Simulation summary

When MgSiP2 (I-42d) is measured, the band gap is 2.34 eV (chalcopyrite, UV-vis-NIR transmittance). At the r²SCANh level, chalcopyrite MgSiP2 shows a theoretical widest gap near the Fermi level of 2.088 eV and a theoretical gap between filled and empty levels of 2.088 eV. According to DFT-r2SCAN, Cd6MgSeTe6 in R3m, rhombohedral has a formation energy of -0.67 eV/atom. At the DFT-PBEsol level, the (100) surface of Co2B in I4/mcm (4.9 Å film) shows a mean distance to the nearest neighbour of 1.990 Å, a distance between the film's outermost nuclei of 3.835 Å and a shortest distance between two atoms of 1.976 Å. According to HSEsol, the ZrGe2O6 (10-11) surface in P-31m, trigonal (12.4 Å thin film) has a theoretical smallest direct gap of 5.038 eV. At the r²SCAN+rVV10 level, a neutral Li vacancy in K2Li2PbO4 in C2/m (27-atom cell) shows a net spin moment of the cell of 1 μB and a largest spin moment on one atom of 0.709 μB. According to DFT-HSE06, a neutral C vacancy (next to 1 Mo, 2 W and 3 Zr) in Zr2WMoC4 in P2/m (32-atom cell) has a density of states within about 0.4 eV of the Fermi level of 0.244 states/eV per atom. According to PBEsol+DMFT, AgPd2Bi in P4/mmm has a largest lasting moment of a d shell in the paramagnet of 0.016 μB, a largest instantaneous moment of a d shell of 0.621 μB and a mass enhancement of the quasiparticles of 1.016. At the DFT-HSE06 level, a K dopant on a Sr site (12-fold site) in Ruddlesden–Popper Ti2Sr3O7 (site fraction 1/6) (remark: doubtful: it includes the strain energy of another functional's geometry) shows a substitution energy of 5.50 eV. According to LAK, CsKPdH6 in F-43m (remark: doubtful) has a hole mass (harmonic mean over directions) of 2.292 m_e. At the r²SCAN+SOC level, the VHf4C5 (110) surface in I4/mmm, tetragonal (9.1 Å thin film) shows a density of states within about 0.2 eV of the Fermi level of 0.225 states/eV per atom. According to DFT-r2SCAN, the (10-10) surface of BaIrO3 in P63mc (19.8 Å film) has a work function of 2.94 eV. According to AM05, Ga substituting for Au in CuAuSn in I4/mmm (1 in 10) has a density of states within about 0.4 eV of the Fermi level of 0.315 states/eV per atom. At the PBEsol+DMFT level, a Sn dopant on an Al site in AlFeMnTi in F-43m, cubic (site fraction 1/8) shows a largest lasting moment of a d shell in the paramagnet of 2.127 μB and a largest instantaneous moment of a d shell of 2.700 μB. At the r²SCAN+D4 level, the LiO (11-20) surface in P-6m2, hexagonal (7.8 Å thin film) shows an ionization energy of 4.09 eV. According to DFT-r2SCAN, a neutral Sb vacancy (site 1 of 4) in InGa4AlSb6 in Cm (36-atom cell) has a mean outward shift of the defect site's first shell of neighbours of -0.243 Å and a largest shift of a host atom of 0.947 Å. At the DFT-r2SCAN level, La2Al2Pb3Ge in P3m1 (remark: doubtful: it relaxed to a cell whose proportions differ from the given one's by over 8%) shows a volume of 28.6 Å³/atom.